At the r2SCAN level, cubic TmNi₄In [F4̄3m] shows a density of 10.34 g/cm³, an energy above competing phases of -42 meV/atom and a states at Fermi level of 0.75 per eV per atom. According to r2SCAN, B2 ThSe has a magnetic moment of 0.00 μB/atom. According to PBE, the (110) face of L21 LaAg₂In has a surface energy of 0.85 J/m2. At the r2SCAN level, Ag2CdBr4 [Imma] shows a volume of 28.7 Å³/atom. At the r2SCAN+rVV10 level, the (331) face of cubic Li₂PtBi [F4̄3m] shows a surface energy of 0.80 J/m2. According to r2SCAN+rVV10, trigonal RhTeI [P3m1] has a magnetic moment of 0.00 μB/atom. At the r2SCAN+rVV10 level, RaUO4 [R-3m] shows a magnetic moment of 0.00 μB/atom. According to r2SCAN+rVV10, the (110) face of cubic Li₂PtGa [F4̄3m] has a surface energy of 1.18 J/m2. According to HSE06, with the vacuum from r2SCAN+rVV10, the (110) surface of AgCuAl2Te4 [I-4] has an ionisation energy by HSE06 of 5.54 eV and an electron affinity by HSE06 at the most stable face of 3.22 eV. At the r2SCAN level, SbPO4 [P21/m] shows a density of 4.29 g/cm³, an energy above competing phases of -71 meV/atom and a cohesive energy of 4.91 eV/atom. When it is measured, the density is 4.45 g/cm³ (X-ray density). According to our DFT code (PBEsol), Al2O3: the α-Al2O3(0001) surface with 1 C, 1 F, 1 O and 1 H added, structure 9876bd has an energy from the start of 0.58 eV. At the r2SCAN+rVV10 level, the (100) face of monoclinic TlBiCl₆ [C2/m] shows a semilocal ionisation energy of 7.79 eV and a semilocal electron affinity of 6.01 eV. According to rev-vdW-DF2, orthorhombic ScSBr [Pmmn] has a formation energy of -1.93 eV/atom. According to r2SCAN, the hydrogen interstitial (Hᵢ) in hexagonal NdCuAl [P6̄2m] (remark: 4f moments left out) has a binding energy of one added H atom of 0.67 eV, a volume that one added H atom takes up of 3.1 Å³ and a change of the cell's net moment with one H atom added of 0.00 μB. According to RPBE, the (101) surface of NiIn2 [I4/mmm] has an adsorption energy of H by RPBE of -0.11 eV, an adsorption energy of CO by RPBE of -1.17 eV and an adsorption energy of H less that of CO by RPBE of 1.06 eV. According to r2SCAN, Si: silicon with 3 N and 1 Si added, in charge state +1, structure 004d60 has an energy from the start of -1.40 eV. According to r2SCAN+rVV10, the (010) face of orthorhombic Ac₂Ni₂Hg [Cmmm] (nonmagnetic calculation) has a surface energy of 0.90 J/m2. According to r2SCAN, H|Si5|H at −1% strain with 15×10¹² electrons per cm² has a Stark shift of the gap of -57 meV. According to PBE, the Ir Σ5(310) grain boundary co-doped with Ca and O has a boundary energy of -2.18 J/m², a segregation energy of -2.80 eV per solute, an embrittling potency of 1.75 eV per solute and a segregation energy of the least bound solute of -2.96 eV. At the r2SCAN level, HfAgGa [P-6m2] shows a formation energy of -0.26 eV/atom. At the VASP (PBEsol with hybrid band edges) level, WS₂ grown at 900 °C (anion share 0) with Ta at a doping level of 10^19.3 cm⁻³ (remark: an upper limit) shows a log10 of the compensating charge per cm³ of 12. According to r2SCAN+rVV10, rocksalt YTe [Fm3̄m] has a density of 6.22 g/cm³, an energy above competing phases of 35 meV/atom, a cohesive energy of 4.97 eV/atom and a states at Fermi level of 0.56 per eV per atom. According to derived from our DFT code (HSE06), and from the study of doping limits (r2SCAN+rVV10, against HSE06's band edges), tetragonal Rb₂PtBr₄ [P4/mmm] has a span between the two doping limits of 1.41 eV. At the PBE level, RhBi2 [Fm-3m] shows a volume of 25.5 Å³/atom. Experiment gives RhBi2 (P21/c) a volume of 24.14 Å³/atom (diffraction).